{"formula": "Hg2Rb3F7", "sg": "I4/mmm, no. 139", "xc": "DFT (r2SCAN)", "D_calc [g/cm³]": 5.56, "formation energy with respect to competing phases [meV atom⁻¹]": 4, "cohesive energy (E_coh) [eV per atom]": 3.07}
{"formula": "TiFeLaSrO6", "sg": "F-43m, no. 216", "xc": "r²SCAN+U", "formation energy from the elements [eV per atom]": -3.1}
{"formula": "U2ScLiO8", "sg": "C2/m, no. 12", "xc": "DFT (r2SCAN)", "magnetic moment [Bohr magnetons per atom]": 0.0}
{"formula": "ScFe3O6", "sg": "R3, no. 146", "xc": "DFT (PBE)", "volume per atom [Å^3/atom]": 11}
{"formula": "Al4Nb5C8", "sg": "R-3m, no. 166", "xc": "DFT (r2SCAN)", "bulk modulus B0 [GPa]": 244}
{"formula": "cuprous chloride", "sg": "P-43m, no. 215", "xc": "r²SCAN+rVV10", "D_calc [g/cm³]": 4.46, "cohesive energy (E_coh) [eV per atom]": 3.27, "lab value": "CuCl (F-43m): cohesive energy = 596 kJ/mol (heats of formation); CuCl (nantokite, F-43m): density = 4.136 g/cm³ (synthetic)"}
{"formula": "CdCuBr3", "sg": "Cc, no. 9", "xc": "r²SCAN+rVV10", "D_calc [g/cm³]": 5.01, "cohesive energy (E_coh) [eV per atom]": 2.69}
{"formula": "GaGdTeO6", "sg": "P-31c, no. 163", "xc": "DFT (PBE)", "magnetic moment [Bohr magnetons per atom]": 0.0}
{"formula": "Eu2Si", "sg": "Pnma, no. 62", "xc": "DFT (r2SCAN)", "G-modulus [GPa]": 16, "modulus of elasticity [GPa]": 41}
{"formula": "thallium hexafluorogermanate", "sg": "P-3m1, no. 164", "xc": "PBE0", "volume per atom [Å^3/atom]": 17}
{"formula": "Cs3Ca2Br7", "sg": "I4/mmm", "xc": "r²SCAN+rVV10", "magnetic moment [Bohr magnetons per atom]": 0.0}
{"formula": "Ga2Zn3Ti", "sg": "P4/mmm, no. 123", "xc": "DFT (r2SCAN)", "D_calc [g/cm³]": 7.21, "formation energy with respect to competing phases [meV atom⁻¹]": 15, "cohesive energy (E_coh) [eV per atom]": 2.72, "electronic DOS g(EF) [per eV per atom]": 0.21}
{"formula": "Pt3TbGe4", "sg": "R-3m, no. 166", "xc": "DFT (r2SCAN)", "D_calc [g/cm³]": 11.48, "formation energy with respect to competing phases [meV atom⁻¹]": 83, "electronic DOS g(EF) [per eV per atom]": 0.23}
{"formula": "BeMgH4", "sg": "Ama2, no. 40", "xc": "DFT (r2SCAN)", "formation energy from the elements [eV per atom]": -0.1}
{"formula": "LiMoF4", "sg": "Cmmm", "xc": "DFT (r2SCAN)", "magnetic moment [Bohr magnetons per atom]": 0.0}
{"formula": "Ca2RuRhIn2", "sg": "P21/m", "case": "no spin", "xc": "DFT (r2SCAN)", "G-modulus [GPa]": 27, "modulus of elasticity [GPa]": 74}
{"formula": "rock-salt manganese monoxide", "sg": "Fm-3m, no. 225", "xc": "r²SCAN+rVV10", "volume per atom [Å^3/atom]": 11, "lab value": "volume = 10.98 Å³/atom (diffraction)"}
{"formula": "LuNaFr2Cl6", "sg": "Fm-3m, no. 225", "xc": "hybrid DFT (HSE06)", "calculated direct gap Eg^dir [eV]": 6.73}
{"formula": "PtAcGe", "sg": "I41md, no. 109", "xc": "DFT (r2SCAN)", "volume per atom [Å^3/atom]": 25}
{"formula": "FeCsO2", "sg": "I-42d, no. 122", "xc": "r²SCAN+U", "volume per atom [Å^3/atom]": 19}
{"formula": "Co5H", "sg": "I4/m", "case": "double counting: fixed, kelvin: 1200", "xc": "PBEsol+DMFT at 1200 K with a fixed double counting, paramagnetic", "charge gap of the paramagnetic DMFT solution [eV]": 0.0, "correlation-induced mass enhancement calculated with DMFT": 1.9, "electronic specific heat coefficient γ per formula unit from dynamical mean-field theory [mJ/(mol K²)]": 67.5, "max. long-lived local moment mz (DMFT, PM phase) [Bohr magnetons]": 0.9, "largest instantaneous local magnetic moment along one axis from DMFT [Bohr magnetons]": 1.61}
{"formula": "WCu2O4", "sg": "Fmm2, no. 42", "xc": "DD-r²SCANH with spin-orbit coupling", "smallest vertical gap relative to the band gap Eg, both from DD-r2SCANH [eV]": 0.11}
{"formula": "SnCoC4O4Cl3", "sg": "R3, no. 146", "xc": "r²SCAN+rVV10", "calculated band gap Eg [eV]": 3.1}
{"formula": "Zr2Ni2AlSb", "sg": "R3m", "xc": "DFT (r2SCAN)", "volume per atom [Å^3/atom]": 18}
{"formula": "PdF2", "sg": "Fd-3m", "xc": "DFT (PBE)", "formation energy from the elements [eV per atom]": -1.0, "lab value": "PdF2 (phase not stated): formation enthalpy = -112 kcal/mol (298 K)"}
{"formula": "V2CuS4", "sg": "I41/amd, no. 141", "xc": "DFT (r2SCAN)", "magnetic moment [Bohr magnetons per atom]": 0.4}
{"formula": "lithium metaborate", "sg": "P21, no. 4", "xc": "r²SCAN+rVV10", "volume per atom [Å^3/atom]": 9, "lab value": "LiBO2 (P21/c): volume = 9.26 Å³/atom (diffraction)"}
{"formula": "MoNaCs2Cl6", "sg": "R3, no. 146", "xc": "r²SCAN+U+rVV10", "D_calc [g/cm³]": 3.44, "formation energy with respect to competing phases [meV atom⁻¹]": 42}
{"formula": "CsAsTeO6", "sg": "P4122, no. 91", "xc": "hybrid DFT (HSE06)", "calculated band gap Eg [eV]": 2.0}
{"formula": "Al3CuAs2Se2", "sg": "P-4m2, no. 115", "xc": "DFT (r2SCAN)", "volume per atom [Å^3/atom]": 22}
{"formula": "NaF", "sg": "P63/mmc", "xc": "hybrid DFT (HSE06)", "calculated direct gap Eg^dir [eV]": 8.36, "D_calc [g/cm³]": 2.78, "lab value": "NaF (Fm-3m): band gap = 11.5 eV (approximate value); NaF (villiaumite, cubic, Fm-3m): density = 2.79 g/cm³"}
{"formula": "AlBe8Mo3", "sg": "R3m, no. 160", "xc": "DFT (r2SCAN)", "D_calc [g/cm³]": 5.19, "formation energy with respect to competing phases [meV atom⁻¹]": 47, "cohesive energy (E_coh) [eV per atom]": 4.47, "electronic DOS g(EF) [per eV per atom]": 0.42}